| formula | space group | case | method | remark | result | experiment |
|---|---|---|---|---|---|---|
| ordered MoTe$_{0.5}$S$_{0.5}$Se | - | two-dimensional (2D) nanosheet | GGA-PBEsol | - | orientationally averaged effective hole mass (harmonic average) 0.679 m_e; mixing enthalpy ΔH$_{mix}$ with respect to MoSSe and MoTeSe in the same 2D structure 0.321 meV per atom | - |
| In$_2$AlP$_2$Sb | P-3m1, trigonal | (11-20) surface, 3.8 Å slab | GGA-PBEsol | doubtful | DOS within ~0.2 eV of E$_F$ 0.274 states/eV per atom | - |
| hafnium tantalum carbide (Hf$_2$TaC$_3$) | I4/mmm, tetragonal | (001) surface, 13.6 Å slab | GGA-PBEsol | - | DOS within ~0.2 eV of E$_F$ 0.184 states/eV per atom | - |
| MgZn2O3 | P-3m1 | Sb substituting for Mg, under +3% of biaxial strain in the (0001) plane ({111} on the underlying cubic axes), 1 in 4 | GGA-PBE | - | calculated maximum gap around the Fermi energy 0.356 eV; calculated E$_{LUMO}$ − E$_{HOMO}$ 0.000 eV | MgZn2O3 (alloy, P63mc): band gap 3.99 eV (film, optical transmission) |
| intermetallic CaMg$_4$Y | P-6m2, hexagonal | - | WC | - | DOS within ~0.4 eV of E$_F$ 0.827 states/eV per atom | - |
| ordered HfS$_{1.5}$Te$_{0.5}$ | P3m1, trigonal | neutral O$_{\mathrm{i}}$, 24-atom simulation cell | PBE+D3(BJ) | - | max. displacement of host atoms 0.488 angstrom | - |
| intermetallic TiRuAgAl | F-43m, cubic | (110) surface, 4.4 Å slab | GGA-PBE | - | E$_{vac}$ − E$_F$ 4.28 eV | - |
| MoSeTe | P6$_3$mc, hexagonal | two-dimensional (2D) nanosheet, 3-layer | GGA-PBE | doubtful | EA 5.30 eV | - |
| ordered Cd$_{0.5}$Hg$_{0.5}$Se | P-4m2, tetragonal | neutral Hg$_{\mathrm{Cd}}$, 32-atom host supercell, chemical potentials taken from the elemental phases | GGA-PBEsol | - | energy of formation 0.66 eV | - |
| 4H-tin disulfide | - | two-dimensional (2D) nanosheet, 2-layer | PBE+D3(BJ) | - | ionization energy 6.70 eV | SnS2 (P-3m1): ionisation energy 6.44 eV (single crystal, 300 K, slight surface contamination, possible band bending, XPS) |
| Sb$_2$SSeI$_2$ | Pmn2$_1$, orthorhombic | - | PBE+D3(BJ) | - | calculated maximum gap around the Fermi energy 1.426 eV; calculated E$_{LUMO}$ − E$_{HOMO}$ 1.426 eV | - |
| ordered W$_{0.5}$Mo$_{0.5}$O$_3$ | Pmc2$_1$, orthorhombic | - | GGA-PBEsol | - | electron effective mass 0.78 m_e | - |
| beta-gallium(III) oxide | C2/m, monoclinic | (100) surface, 17.9 Å slab | vdW-DF2 | - | calculated bandgap energy 2.16 eV | bulk Ga2O3 (β, C2/m): optical gap 4.7 eV (single crystal, (100) face, UV transmission) |
| ordered GaP$_{0.2}$As$_{0.8}$ | R3m, rhombohedral | (11-20) surface, 7.9 Å slab | GGA-PBEsol | - | ionization energy 5.03 eV | - |
| beta-diniobium nitride | - | (10-10) surface, 9.1 Å slab | r²SCAN | - | E$_{vac}$ − E$_F$ 3.82 eV | - |
| PtPdGe2 | Pmn21 | (100) surface, 7.3 Å film | GGA-PBEsol | - | mean nearest-neighbour (NN) spacing 2.462 angstrom; slab thickness between the outermost nuclei 5.559 angstrom; min. internuclear distance 2.429 angstrom | - |
| Al$_2$NP | R3m, rhombohedral | (11-20) surface, 8.6 Å slab | GGA-PBEsol | - | calculated lowest direct band-gap energy E$_{dir}$ 0.912 eV | - |
| chromium(III) fluoride (CrF$_3$) | R-3c, rhombohedral | - | r²SCAN | - | largest single-site spin moment (m$_{max}$) 2.407 μB | ordered moment 3 μB (for Cr, 4.2 K) |
| CuAu-ordered InAlAs2 | P-4m2 | neutral In vacancy, under -2.4% of biaxial strain in the (001) plane, 32-atom cell, from the pure elements | GGA-PBE | doubtful: it includes the strain energy of another functional's geometry | energy of formation 2.39 eV | - |
| trigonal tellurium | P3$_1$21, trigonal | neutral H$_{\mathrm{i}}$, 27-atom host supercell, chemical potentials taken from the elemental phases | PBE+D3 | doubtful: it includes the strain energy of another functional's geometry | energy of formation 1.01 eV | - |
| indium monoselenide (InSe) | R3m, rhombohedral | two-dimensional (2D) nanosheet, 3-layer | HSE06@PBE | - | EA 4.44 eV | InSe (layered, R3m): electron affinity 4.45 eV (few layers) |
| tungsten diselenide (WSe$_2$) | P6$_3$/mmc, hexagonal | neutral Li$_{\mathrm{i}}$, 24-atom supercell at -4.5% equibiaxial strain parallel to (0001), Se-rich growth conditions | rev-vdW-DF2 | - | energy of formation 0.08 eV | - |
| CSi$_2$O$_6$ | C2, monoclinic | neutral v$_{\mathrm{Si}}$, 36-atom host supercell, chemical potentials taken from the elemental phases | LDA | doubtful: it includes the strain energy of another functional's geometry | energy of formation 15.61 eV | - |
| Ga2AlSb3 | P3m1 | (11-20) surface, 4.3 Å film | GGA-PBE | doubtful: it includes the strain energy of another functional's geometry | specific surface energy 0.39 J m-2 | - |
| gold lead phosphide (Au$_2$PbP$_2$) | Cmcm, orthorhombic | neutral v$_{\mathrm{P}}$, 30-atom simulation cell | GGA-PBE | - | mean outward relaxation of the nearest neighbours around the defect 0.076 angstrom; max. displacement of host atoms 1.953 angstrom | - |
| cubic Mo$_4$GaSe$_8$ | - | - | GGA-PBEsol | doubtful | DOS within ~0.4 eV of E$_F$ 0.378 states/eV per atom; spin polarization around the Fermi energy -20.09 % | - |
| Hf$_4$Zr$_2$Ni$_3$Pt$_3$Ge$_6$ | Pmm2, orthorhombic | - | r²SCAN | - | volume 18.0 Å³/atom | - |
| ordered Mg$_{0.75}$Zn$_{0.25}$Ge$_{0.5}$Si$_{0.5}$N$_2$ | P1, triclinic | - | PET-MAD-S 1.6+D3(BJ) (machine-learned potential) | - | bulk modulus B$_0$ 175 GPa | - |
| Ag2HgSiTe4 | I-42m | (100) surface, 12.4 Å film | LDA | - | mean nearest-neighbour (NN) spacing 2.582 angstrom; slab thickness between the outermost nuclei 12.61 angstrom; min. internuclear distance 2.448 angstrom | - |
| tetraindium tritelluride (In$_4$Te$_3$) | R-3m, rhombohedral | - | LDA | doubtful | DOS within ~0.4 eV of E$_F$ 0.436 states/eV per atom | - |
| TiGeSi | C2/c | (001) surface, 10.8 Å film | GGA-PBE | doubtful: it includes the strain energy of another functional's geometry | specific surface energy 1.63 J m-2 | - |
| Hg5Se4Te | I-4m2 | (100) surface, 4.4 Å film | r²SCAN | - | mean nearest-neighbour (NN) spacing 2.616 angstrom; slab thickness between the outermost nuclei 3.054 angstrom; min. internuclear distance 2.590 angstrom | - |